wolframite-type GaO4Ta in P2/c by GW (G0W0@r2SCAN) => computed direct gap E_g^dir 5.80 eV, QP weight at the VBM 0.77, Z factor at the conduction band edge 0.82, computed SOC-corrected band gap 5.59 eV, computed spin-orbit-corrected direct band-gap energy 5.77 eV [experimental value: band gap 4.61 eV (powder, diffuse reflectance)]
AgCeO5V in C2/c by DFT-HSE06 => computed direct gap E_g^dir 3.31 eV, computed SOC-corrected band gap 3.09 eV, computed spin-orbit-corrected direct band-gap energy 3.17 eV